{"formula": "HfZr₂SnO₈", "sg": "#115", "xc": "GW (G0W0@PBE)", "computed band gap [eV]": 3.6}
{"formula": "Sc₂GaBi₃", "sg": "#187", "xc": "DFT-PBEsol", "density of states within about 0.2 eV of the Fermi level [states/eV per atom]": 0.682}
{"formula": "Pt3Cu2Hg3", "sg": "P4mm", "xc": "PET-MAD-S 1.6 (machine-learned potential)", "formation energy [eV/atom]": 0.0}
{"formula": "ZrSi₃O₈", "sg": "#143", "case": "+0.8% strain applied along the [0001] axis", "xc": "DFT-PBE", "energy relative to the unstrained cell [meV/atom]": 0.463, "uniaxial stress, positive in tension [GPa]": 1.059}
{"formula": "GaAlN₂", "sg": "#31", "xc": "HSE06@PBE", "computed smallest direct gap [eV]": 4.272}
{"formula": "RuW₂NbO₈", "sg": "#65", "xc": "DFT-PBEsol", "formation energy [eV/atom]": -2.0}
{"formula": "L10 FeNi", "case": "-1% (001) biaxial strain", "xc": "AM05", "lowest optical phonon at the zone centre (negative if imaginary) [cm⁻¹]": 216.3}
{"formula": "In₂GaTl₂Sb₅", "sg": "#44", "xc": "MACE-MPA-0 (machine-learned potential)", "formation energy [eV/atom]": 0.0}
{"formula": "indium fluoride", "sg": "#221", "case": "fixed ScF₃ cell", "xc": "BLYP", "computed band gap [eV]": 4.1, "measured": "unstrained InF3 (R-3c): band gap 8.2 eV"}
{"formula": "In₅Al₂N₇", "sg": "#5", "case": "+1.6% (001) biaxial strain", "xc": "DFT-PBEsol", "computed smallest direct gap [eV]": 0.415}
{"formula": "Pd2Si", "sg": "P-62m", "xc": "LAK", "volume [Å³/atom]": 15, "measured": "volume 13.94 Å³/atom (diffraction)"}
{"formula": "PtPdSi", "sg": "#216", "xc": "DFT-PBEsol", "density of states within about 0.2 eV of the Fermi level [states/eV per atom]": 0.455, "mean Fermi velocity [10⁵ m/s]": 6.483}
{"formula": "AlMoCo₆", "sg": "#187", "case": "+0.8% (112̄0) biaxial strain", "xc": "SevenNet-l3i5 (machine-learned potential)", "volume [Å³/atom]": 12}
{"formula": "MnNi2Zn", "sg": "Pmmm", "xc": "WC", "magnetic moment [μB/atom]": 1.1}
{"formula": "γ-silicon nitride", "xc": "DFT-PBE", "static dielectric constant": 13, "measured": "Si3N4 (phase not stated): static permittivity 7.5 (300 K)"}
{"formula": "InSbSe₂Te", "sg": "#160", "xc": "HSE03", "computed band gap [eV]": 0.5}
{"formula": "TiSnTe4", "sg": "P2/m", "xc": "SCAN", "remark": "doubtful: it includes the strain energy of another functional's geometry", "formation energy [eV/atom]": -0.4}
{"formula": "La₅Co₂Al₂Sn", "sg": "#63", "xc": "DFT-PBE", "magnetic moment [μB/atom]": 0.0}
{"formula": "α-copper indium diselenide", "xc": "DFT-HSE06", "computed band gap [eV]": 0.6, "measured": "band gap 1.04 eV (chalcopyrite)"}
{"formula": "CuAlSSe", "sg": "#160", "xc": "PBEsol+D3(BJ)", "volume [Å³/atom]": 19}
{"formula": "InGaScAlO6", "sg": "R3", "case": "+0.5% uniaxial strain along [0001]", "xc": "DFT (LDA)", "electron effective mass [m_e]": 0.35}
{"formula": "Si2CGe", "sg": "P-4m2", "xc": "DFT-PBE", "volume [Å³/atom]": 15}
{"formula": "rock salt indium nitride", "xc": "DFT-PBE", "longitudinal speed of sound in a polycrystal [km/s]": 5.892, "transverse speed of sound in a polycrystal [km/s]": 3.407, "elastic Debye temperature [K]": 476.1, "measured": "InN (wurtzite, P63mc): Debye temperature 660 K (calorimetric, calorimetry)"}
{"formula": "zinc-blende GeC", "sg": "F-43m", "xc": "HSE06@PBE", "computed smallest direct gap [eV]": 4.515}